Computed values

Formula & Space group & Case & Method & Remark & Result & expt. \\
\hline
AlGaSe3 & - & substitutional tin on the gallium site in a sheet, site fraction 1/6 & DFT-PBEsol & - & theoretical widest gap near the Fermi level 1.117 eV; theoretical gap between filled and empty levels 0.229 eV & - \\
chalcopyrite copper indium sulfide & I-42d, no. 122 & - & HSE12s & - & theoretical widest gap near the Fermi level 1.424 eV; theoretical gap between filled and empty levels 1.424 eV & band gap = 1.53 eV (bulk) \\
ZnAl2Se4 (zinc aluminum selenide) & I-42m, no. 121 & - & DD-PBE0 & - & theoretical widest gap near the Fermi level 3.116 eV; theoretical gap between filled and empty levels 3.116 eV & ZnAl2Se4 (I-4): band gap = 3.5 eV (single crystal, 298 K) \\
CaCr2Se4 & P2/m & - & evGW0@r2SCAN & - & theoretical widest gap near the Fermi level 1.940 eV; theoretical gap between filled and empty levels 1.940 eV & - \\
GeFCl & P1, no. 1 & neutral vacancy on the chlorine sublattice (2-fold site), 36 atoms per supercell & DFT-HSE06 & - & theoretical widest gap near the Fermi level 1.955 eV; theoretical gap between filled and empty levels 1.708 eV; net spin moment of the cell 1 μB; largest spin moment on one atom 0.119 μB & - \\
HfZnN2 & P3m1, no. 156 & substitutional germanium on the nitrogen site (6-fold site), site fraction 1/18 & DFT-HSE06 & - & theoretical widest gap near the Fermi level 0.955 eV; net spin moment of the cell 1 μB; largest spin moment on one atom 0.310 μB & - \\
MgZnMo2N4 & P-3m1 & - & BLYP & - & theoretical widest gap near the Fermi level 0.750 eV; theoretical gap between filled and empty levels 0.750 eV & - \\
Sn3CdPb3Te7 & P1, no. 1 & neutral vacancy on the tellurium sublattice (site 7 of 7), 28 atoms per supercell & DFT-HSE06 & - & theoretical widest gap near the Fermi level 0.336 eV; theoretical gap between filled and empty levels 0.336 eV & - \\
MgCdIn4O8 & C2/m & Ti substituting for In (6-fold site), 1 in 8 & DFT-HSE06 & - & theoretical widest gap near the Fermi level 1.920 eV; theoretical gap between filled and empty levels 0.000 eV & - \\
SnClI & Pnma, no. 62 & - & DFT (LDA) & - & theoretical widest gap near the Fermi level 2.257 eV; theoretical gap between filled and empty levels 2.257 eV & - \\
Sn7ZnO8 & Amm2 & Cu substituting for Sn (site 2 of 5), 1 in 14 & HSE06+D3(BJ) & - & theoretical widest gap near the Fermi level 1.416 eV; theoretical gap between filled and empty levels 1.416 eV; net spin moment of the cell 1 μB; largest spin moment on one atom 0.719 μB & - \\
Sb2S3 (antimony trisulfide) & P2_1/c, no. 14 & substitutional silicon on the antimony site (site 1 of 2), site fraction 1/16 & HSE06+D3(BJ) & - & theoretical widest gap near the Fermi level 1.597 eV; theoretical gap between filled and empty levels 1.597 eV; net spin moment of the cell 1 μB; largest spin moment on one atom 0.247 μB & undoped Sb2S3 (stibnite, Pnma): band gap = 1.72 eV \\
Ta2Zn3O8 & C2/c, no. 15 & substitutional selenium on the zinc site (site 1 of 2), site fraction 1/6 & DFT-HSE06 & - & theoretical widest gap near the Fermi level 3.199 eV; theoretical gap between filled and empty levels 3.199 eV & undoped Ta2Zn3O8 (C2/c): band gap = 4.5 eV (powder, UV-Vis diffuse reflectance) \\
SnCdAg2S3Se & Cm, no. 8 & substitutional cobalt on the silver site, site fraction 1/8 & DFT-HSE06 & doubtful: the moment doesn't fit the electron count, so bands are partly filled on this k-mesh & theoretical widest gap near the Fermi level 1.048 eV; theoretical gap between filled and empty levels 0.000 eV; net spin moment of the cell 2.25 μB; largest spin moment on one atom 2.099 μB & - \\
double perovskite Sr2AlTaO6 & Fm-3m & S substituting for O, 16.7% S & r2SCAN0 & - & theoretical widest gap near the Fermi level 6.218 eV; theoretical gap between filled and empty levels 6.218 eV & - \\
ordered Ga0.25Al0.75N & P-4m2, no. 115 & substitutional cadmium on the aluminum site (site 2 of 2), site fraction 1/24 & r2SCAN+D3(BJ) & - & theoretical widest gap near the Fermi level 3.381 eV; theoretical gap between filled and empty levels 0.000 eV & Ga0.25Al0.75N (alloy, wurtzite, P63mc): band gap = 5.25 eV (film, 300 K, deep-UV photoluminescence) \\
HgAg2O4 & I4_1/a, no. 88 & - & optB88-vdW & - & theoretical widest gap near the Fermi level 0.720 eV; theoretical gap between filled and empty levels 0.720 eV & - \\
ZnBeSe2 & Pmc2_1, no. 26 & neutral vacancy on the selenium sublattice (site 2 of 2), 32 atoms per supercell & GW (G₀W₀@r2SCAN) & - & theoretical widest gap near the Fermi level 3.213 eV; theoretical gap between filled and empty levels 3.213 eV & - \\
rock-salt MgSe & Fm-3m & Ni substituting for Mg, 1 in 27 & DFT-HSE06 & - & theoretical widest gap near the Fermi level 2.452 eV; theoretical gap between filled and empty levels 2.452 eV; net spin moment of the cell 2 μB; largest spin moment on one atom 1.573 μB & undoped MgSe (zinc blende, F-43m): band gap = 4.05 eV (300 K) \\
calciotantite (Ta4CaO11) & - & substitutional sulfur on the oxygen site (site 3 of 3), site fraction 1/22 & revPBE0 & - & theoretical widest gap near the Fermi level 4.454 eV; theoretical gap between filled and empty levels 4.454 eV & undoped Ta4CaO11 (P6322): band gap = 4.4 eV (powder) \\
Al5NP4 & I-4 & neutral Al vacancy (next to 1 N), 30-atom cell & rMS-RPBEl & - & theoretical widest gap near the Fermi level 0.499 eV; theoretical gap between filled and empty levels 0.499 eV & - \\
NaZr2TiF11 & C2/m & - & DFT-HSE06 & - & theoretical widest gap near the Fermi level 6.701 eV; theoretical gap between filled and empty levels 1.433 eV; largest spin moment on one atom 1.476 μB & - \\
MgCd5S2Se4 & R3 & Zn substituting for Cd (next to 1 S and 3 Se), 1 in 10 & DFT-HSE06 & - & theoretical widest gap near the Fermi level 2.110 eV; theoretical gap between filled and empty levels 2.110 eV & - \\
Hf2SnS4Se2 & P3m1 & neutral S vacancy (site 3 of 4), 36-atom cell & rVV10 & - & theoretical widest gap near the Fermi level 0.497 eV; theoretical gap between filled and empty levels 0.497 eV & - \\
ScAs3S6 & P2_1/m, no. 11 & substitutional antimony on the arsenic site (site 3 of 3), site fraction 1/12 & B1WC & - & theoretical widest gap near the Fermi level 1.308 eV; theoretical gap between filled and empty levels 1.308 eV & - \\
ZnO (zinc oxide) & P3m1, no. 156 & neutral oxygen interstitial, 30 atoms per supercell & DFT-r2SCAN & - & theoretical widest gap near the Fermi level 1.160 eV; theoretical gap between filled and empty levels 1.160 eV & undoped ZnO (P63mc): band gap = 3.3 eV (298 K) \\
Sn2HfS6 & P-3m1, no. 164 & substitutional arsenic on the sulfur site (site 1 of 3), site fraction 1/24 & DFT (LDA) & doubtful: the moment doesn't fit the electron count, so bands are partly filled on this k-mesh & theoretical widest gap near the Fermi level 0.448 eV; theoretical gap between filled and empty levels 0.000 eV & - \\
PbSnSSe & R-3m & Ge substituting for Sn, 1 in 8 & r2SCAN0 & doubtful: the cells may differ in a second way, such as a distortion that only some of them made, so their differences needn't come from the stated change & theoretical widest gap near the Fermi level 1.256 eV; theoretical gap between filled and empty levels 1.256 eV & - \\
ilmenite-type zinc metatitanate & R-3, no. 148 & substitutional vanadium on the zinc site, 7.14% V substitution & r2SCAN50 & doubtful & theoretical widest gap near the Fermi level 5.869 eV & undoped ZnTiO3 (R-3): band gap = 3.06 eV \\
alpha-AgGaO2 & R-3m & Sb substituting for Ag, 1 in 7 & r2SCANh & doubtful: a hybrid seldom loses a moment, so this one has probably kept a false state from its start & theoretical widest gap near the Fermi level 1.197 eV; theoretical gap between filled and empty levels 0.000 eV; net spin moment of the cell 0.000 μB; largest spin moment on one atom 0.000 μB & undoped AgGaO2 (α, R-3m): band gap = 2.4 eV \\
Zn3Be2Se5 & R3m, no. 160 & neutral beryllium-on-zinc antisite (site 2 of 3), 40 atoms per supercell & HISS & - & theoretical widest gap near the Fermi level 3.527 eV; theoretical gap between filled and empty levels 3.527 eV & - \\
PtZrHfS6 & P3m1, no. 156 & neutral vacancy on the sulfur sublattice (site 3 of 6), 36 atoms per supercell & DD-RSH-CAM & doubtful: the moment doesn't fit the electron count, so bands are partly filled on this k-mesh & theoretical widest gap near the Fermi level 0.357 eV; theoretical gap between filled and empty levels 0.000 eV; net spin moment of the cell 1.5 μB; largest spin moment on one atom 0.165 μB & - \\